DFT results

formula; space group; system; functional; remark; result; measured
BaNi2Bi2O; P4/mmm; -; LDA+U; doubtful; N(E) within ~0.2 eV of E_F 0.548 states/eV per atom; -
P4Rh; Immm, #71; -; r²SCAN+rVV10; -; N(E) within ~0.2 eV of E_F 0.286 states/eV per atom; -
Ga2Ge2Te5; R3m, #160; -; AM05; doubtful; N(E) within ~0.2 eV of E_F 0.282 states/eV per atom; -
Ni3Ag3Sn2; Pm; -; AM05; -; N(E) within ~0.2 eV of E_F 0.478 states/eV per atom; -
CaFe2PAs; P3m1; at 4 GPa; DFT-PBE; -; "N(E) within ~0.2 eV of E_F 0.832 states/eV per atom; largest on-site spin moment 1.510 μB"; -
rock salt CdTe; Fm-3m, #225; -4.5% (001) biaxial strain; PBE+D3(BJ); -; "N(E) within ~0.2 eV of E_F 0.345 states/eV per atom; mean carrier speed at the Fermi energy 6.785 10⁵ m/s; total energy per atom referenced to zero strain 48.51 meV/atom; average in-plane normal stress (+ tensile, − compressive) -7.132 GPa"; -
CuW; R-3m, #166; -; DFT-PBE; -; "N(E) within ~0.2 eV of E_F 0.628 states/eV per atom; mean carrier speed at the Fermi energy 5.753 10⁵ m/s"; -
CoNiPt2; Cm, #8; -; DFT-PBE; -; "N(E) within ~0.2 eV of E_F 1.167 states/eV per atom; mean carrier speed at the Fermi energy 2.856 10⁵ m/s; DOS spin polarization near E_F -55.81 %; largest on-site spin moment 1.870 μB"; -
CGeSi2; P-4m2, #115; +2% strain along the [110] axis, no transverse cell relaxation; DFT-PBE; doubtful; N(E) within ~0.2 eV of E_F 0.060 states/eV per atom; -
BGaSbTi6; P-6, #174; external pressure of 12 GPa; DFT-PBE; -; N(E) within ~0.2 eV of E_F 0.627 states/eV per atom; -
Ba2O6PbSn; P4/mmm, #123; -0.5% (001) biaxial strain; DFT-PBE; doubtful; N(E) within ~0.2 eV of E_F 0.048 states/eV per atom; -
K2OsCl4Br2; Imm2; -; DFT-PBEsol; -; "N(E) within ~0.2 eV of E_F 0.539 states/eV per atom; DOS spin polarization near E_F -98.25 %; largest on-site spin moment 1.409 μB"; -
Ag8S; Immm, #71; initially of Imm2 symmetry; rSCAN; -; "N(E) within ~0.2 eV of E_F 0.157 states/eV per atom; energy difference ΔE with respect to the Immm phase 0.000 meV/atom"; -
ordered Sr0.5Ca0.5NbO3; P4/mmm, #123; -; revPBE; -; N(E) within ~0.2 eV of E_F 0.256 states/eV per atom; -
GeScSbTe4; R3m; -; PW91; doubtful; N(E) within ~0.2 eV of E_F 0.071 states/eV per atom; -
CuRhAl2; P4/mmm; at 12 GPa; DFT-PBE; -; "N(E) within ~0.2 eV of E_F 0.269 states/eV per atom; mean carrier speed at the Fermi energy 7.676 10⁵ m/s"; -
MoPtSe2Te2; P3m1, #156; -; LDA (VWN); -; N(E) within ~0.2 eV of E_F 0.521 states/eV per atom; -
Ru2TaTi; Fm-3m, #225; at the lattice parameters of TiTaMo2; DFT-PBE; doubtful; N(E) within ~0.2 eV of E_F 0.982 states/eV per atom; -
AlB3P2Sb2; Pmm2, #25; -; PBE+D3(BJ); -; N(E) within ~0.2 eV of E_F 0.194 states/eV per atom; -
ZrNbSi2; Pmmm; -; DFT-PBEsol; -; N(E) within ~0.2 eV of E_F 0.570 states/eV per atom; -
full-Heusler AlCo2Fe; -; uniaxial strain ε = +0.5% along [001]; DFT-PBE; doubtful; "N(E) within ~0.2 eV of E_F 0.254 states/eV per atom; DOS spin polarization near E_F 71.30 %"; -
Cu3FeZr2; R-3m, #166; at the lattice parameters of Zr2FePt3; DFT-PBEsol; -; "N(E) within ~0.2 eV of E_F 1.231 states/eV per atom; DOS spin polarization near E_F -23.25 %; largest on-site spin moment 2.196 μB"; -
Cl4CuMg; -; ultrathin sheet; DFT-PBE; -; "N(E) within ~0.2 eV of E_F 0.607 states/eV per atom; DOS spin polarization near E_F -98.64 %; largest on-site spin moment 0.530 μB"; -
γ′-Co4N; -; -; DFT-PBEsol; -; "N(E) within ~0.2 eV of E_F 1.375 states/eV per atom; DOS spin polarization near E_F -80.74 %; largest on-site spin moment 1.926 μB"; Co4N (Pm-3m): ordered moment 1.75 μB (film, for Co, 17 K, polarised neutron reflectivity at 0.5 T)
Si2TaTi; P4/mmm, #123; -; r²SCAN+rVV10; -; "N(E) within ~0.2 eV of E_F 0.538 states/eV per atom; mean carrier speed at the Fermi energy 4.589 10⁵ m/s"; -
Al2Rh; P4/mmm, #123; [100]–[001] shear strain: +6.75%; DFT (r2SCAN); -; "N(E) within ~0.2 eV of E_F 0.379 states/eV per atom; mean carrier speed at the Fermi energy 7.453 10⁵ m/s; total energy per atom referenced to zero strain 14.20 meV/atom; stress in shear 4.036 GPa"; -
Ag4In2SnSb; Pmm2; -; LAK; doubtful: it relaxed to a cell whose proportions differ from the given one's by over 8%; N(E) within ~0.2 eV of E_F 0.409 states/eV per atom; -
fcc Fe; Fm-3m; -; DFT-PBE; not the ground state; "N(E) within ~0.2 eV of E_F 1.486 states/eV per atom; mean carrier speed at the Fermi energy 3.761 10⁵ m/s; DOS spin polarization near E_F 13.78 %; Hill-averaged shear modulus G_H 139.6 GPa; VRH-averaged elastic modulus E 343.3 GPa; single-crystal elastic constant C11 336.5 GPa"; "Young's modulus 120 GPa (austenite (fcc), 1185 K, dynamic technique), C11 154 GPa (fcc, 1428 K); Fe (Im-3m): shear modulus 81.4 GPa (polycrystal, 293 K, soft)"
KInSn; F-43m; -; DFT-PBEsol; doubtful; N(E) within ~0.2 eV of E_F 0.061 states/eV per atom; -
MoS4Zr; -; ultrathin sheet; DFT-PBE; -; N(E) within ~0.2 eV of E_F 0.607 states/eV per atom; -
WMo3N4; P2/m; +1% uniaxial strain along [010]; BLYP; -; N(E) within ~0.2 eV of E_F 0.447 states/eV per atom; -
ordered InP0.5Sb0.5; P3m1, #156; +1% (0001) biaxial strain; PBEsol+D3(BJ); -; N(E) within ~0.2 eV of E_F 0.052 states/eV per atom; -